{"formula": "AuSnSb2", "sg": "Cmmm", "xc": "DFT-r2SCAN", "average volume per atom [Å3/atom]": 25.8}
{"formula": "LaScPtNiZn4", "sg": "Amm2", "xc": "PET-OMat-S (machine-learned potential)", "average volume per atom [Å3/atom]": 18.2}
{"formula": "UCu₂Ge₂", "sg": "I4/mmm, no. 139", "xc": "DFT-r2SCAN", "average volume per atom [Å3/atom]": 17.1}
{"formula": "Mg2La2Sb2N", "sg": "I4/mmm", "xc": "PET-OMAD-S (machine-learned potential)", "average volume per atom [Å3/atom]": 23.3}
{"formula": "Mn₂IrRh₂PtGa₂", "sg": "P4̄m2, no. 115", "xc": "SevenNet-0 (machine-learned potential)", "average volume per atom [Å3/atom]": 14.2}
{"formula": "Ag₄SiCO₆", "sg": "Pm, no. 6", "xc": "DFT-PBEsol", "average volume per atom [Å3/atom]": 12.4}
{"formula": "Ta₃W₂Mo₂", "sg": "P1̄, no. 2", "xc": "MACE-MPA-0 (machine-learned potential)", "average volume per atom [Å3/atom]": 16.8}
{"formula": "cubic CaAuBi", "measured": "volume 26.80 Å³/atom (diffraction)", "xc": "DFT-PBEsol", "average volume per atom [Å3/atom]": 26.8}
{"formula": "Ti₅S₄", "sg": "I4/m, no. 87", "xc": "DFT-r2SCAN", "average volume per atom [Å3/atom]": 16.5}
{"formula": "Zr2V3IrGa2", "sg": "Imm2", "xc": "DFT-r2SCAN", "remark": "doubtful", "average volume per atom [Å3/atom]": 16.4}
{"formula": "ZrTi₃Se₁₂", "sg": "Cm, no. 8", "xc": "rev-vdW-DF2", "average volume per atom [Å3/atom]": 21.9}
{"formula": "copper gallium telluride", "sg": "P3m1, no. 156", "xc": "rev-vdW-DF2", "average volume per atom [Å3/atom]": 28.7}
{"formula": "Pt2BiSbSe2", "sg": "Pm", "xc": "BEEF-vdW", "average volume per atom [Å3/atom]": 24.3}
{"formula": "Mg₅ZnGe₃O₁₂", "sg": "P1, no. 1", "xc": "SevenNet-l3i5 (machine-learned potential)", "average volume per atom [Å3/atom]": 13.8}
{"formula": "Rb3KZn2SnPb", "sg": "Pm", "xc": "PET-OMat-S (machine-learned potential)", "average volume per atom [Å3/atom]": 40.8}
{"formula": "Al2S3", "sg": "R-3c", "xc": "DFT-HSE06", "average volume per atom [Å3/atom]": 17.1}
{"formula": "In₇GaSe₅S₃", "sg": "Pm, no. 6", "xc": "SevenNet-0+D3(BJ) (machine-learned potential)", "average volume per atom [Å3/atom]": 27.8}
{"formula": "InAlN₂", "sg": "Pna2₁, no. 33", "xc": "DFT-HSE06", "average volume per atom [Å3/atom]": 12.7}
{"formula": "AgHg2InSeS3", "sg": "Cm", "xc": "DFT-r2SCAN", "average volume per atom [Å3/atom]": 26.2}
{"formula": "Ni8Zr5Ti3", "sg": "I4/mmm", "xc": "EAM (force field)", "average volume per atom [Å3/atom]": 15.0}
{"formula": "WMo", "sg": "P4/nmm, no. 129", "xc": "MACE-MPA-0 (machine-learned potential)", "average volume per atom [Å3/atom]": 15.9}
{"formula": "KRuO3", "sg": "P21/c", "xc": "MACE-MPA-0 (machine-learned potential)", "average volume per atom [Å3/atom]": 20.1}
{"formula": "CdSbAsO₅", "sg": "P1̄, no. 2", "xc": "DFT-PBEsol", "average volume per atom [Å3/atom]": 14.2}
{"formula": "Li3AlGa2S6", "sg": "Cm", "xc": "SevenNet-l3i5 (machine-learned potential)", "average volume per atom [Å3/atom]": 18.1}
{"formula": "Zr₃TiB₂", "sg": "Cm, no. 8", "xc": "mBEEF", "average volume per atom [Å3/atom]": 15.8}
{"formula": "Sc2V2O7", "sg": "C2/m", "xc": "DFT-HSE06", "average volume per atom [Å3/atom]": 12.6}
{"formula": "SnSe₅", "sg": "C2/m, no. 12", "xc": "rVV10", "average volume per atom [Å3/atom]": 26.2}
{"formula": "CdPbHg₂Zn₂S₆", "sg": "P1, no. 1", "xc": "PET-OMAD-S+D3(BJ) (machine-learned potential)", "average volume per atom [Å3/atom]": 19.9}
{"formula": "Ni₂VP₃", "sg": "Pmc2₁, no. 26", "xc": "DFT-PBEsol", "average volume per atom [Å3/atom]": 11.9}
{"formula": "Ba3TiAl2O9", "sg": "P-3m1", "xc": "DFT-r2SCAN", "average volume per atom [Å3/atom]": 12.3}
{"formula": "MoVSe4", "sg": "Pmma", "xc": "HSE06+D3(BJ)", "average volume per atom [Å3/atom]": 18.5}
{"formula": "Ba₃In₂O₆", "sg": "I4/mmm, no. 139", "measured": "volume 17.29 Å³/atom (diffraction)", "xc": "MACE-MPA-0 (machine-learned potential)", "average volume per atom [Å3/atom]": 18.1}